Computed values

Cr7C3 [Pnma] / DFT (PBEsol) / ΔH_f -0.19 eV/atom [measured: formation enthalpy = -149.2 kJ/mol, or -0.1546 eV/atom (298 K, adiabatic oxygen combustion calorimetry)]
Mg₂WPt₉ [P4/mmm, no. 123] / DFT (r2SCAN) / density ρ 18.11 g/cm^3 / ΔE vs. competing phases -5 meV atom⁻¹ / cohesive energy per atom 5.74 eV/atom / N(E_F) 0.60 per eV per atom